formula & symmetry & case & functional & V/N [Å³ per atom] & experimental value \\
\hline
trigonal ZnGe2SiO5 & P3m1 & - & r2SCAN+rVV10 & 12.7 & - \\
CsCl-type ruthenium monoaluminide & - & - & r2SCAN+rVV10 & 13.2 & volume = 13.39 Å³/atom (diffraction) \\
body-centered cubic elemental tantalum & - & at 4 GPa & DFT-PBE & 17.8 & Ta (Im-3m) at ambient pressure: volume = 18.06 Å³/atom (diffraction) \\
cubic niobium(III) nitride (NbN) & Fm-3m & - & BLYP & 11.5 & volume = 10.50 Å³/atom (diffraction) \\
InAlSe3 & R-3c & - & DFT-PBEsol & 22.5 & - \\
ZnAu2Sb2 & I4/mmm & - & PET-MAD-S 1.6 (machine-learned potential) & 22.8 & - \\
monoclinic W3Ag & P2/m & +2% biaxial strain in the (010) plane & PET-OMAD-S (machine-learned potential) & 16.2 & - \\
Cr3NbO7 & P-1 & - & PBE+U & 11.4 & - \\
orthorhombic Li2VFeGa & Cmce & - & DFT-PBE & 16.1 & - \\
tetragonal WMoCuAl5 & P4/mmm & - & DFT-PBE & 14.8 & - \\
tetragonal ordered Hf0.25Zr0.75O2 & P4/mmm & - & DFT-PBEsol & 10.8 & - \\
tetragonal HfZr2TiO8 & P-42m & at 5 GPa & PBE+U & 10.8 & - \\
orthorhombic SrCaHf2O6 & Imm2 & - & SevenNet-l3i5 (machine-learned potential) & 13.5 & - \\
orthorhombic AuCuSn2 & Pnnm & - & PBE+D3(BJ) & 21.0 & - \\
trigonal YLuAl2O6 & P-3m1 & at 5 GPa & DFT-PBE & 11.5 & - \\
MoSiC2 & P3m1 & +3% uniaxial strain along [0001] & DFT-PBEsol & 11.7 & - \\
tetragonal ordered Ti0.75Zr0.25O2 & I-42m & - & DFT-PBEsol & 10.1 & - \\
tetragonal Na2Mg2CS & P4mm & - & WC & 18.4 & - \\
tetragonal SrPbRu2O6 & I-42m & +0.5% biaxial strain in the (110) plane & DFT-PBEsol & 12.1 & - \\
2H-CuInO2 & P63/mmc & - & PET-OMAD-S (machine-learned potential) & 13.7 & CuInO2 (R-3m): volume = 13.60 Å³/atom (diffraction) \\
tetragonal hafnium(IV) oxide & - & -0.8% biaxial strain in the (001) plane & DFT-PBE & 11.2 & unstrained HfO2 (P21/c): volume = 11.53 Å³/atom (diffraction) \\
rhombohedral ordered GaP0.6As0.4 & R3m & - & GFN1-xTB (tight binding) & 23.0 & - \\
tetragonal Pb4SnSe5 & I4/mmm & +0.8% uniaxial strain along [001] & DFT-PBE & 29.8 & - \\
tetragonal HgBa2CuO4 & P4/mmm & -3% biaxial strain in the (001) plane & MACE-MPA-0 (machine-learned potential) & 18.3 & - \\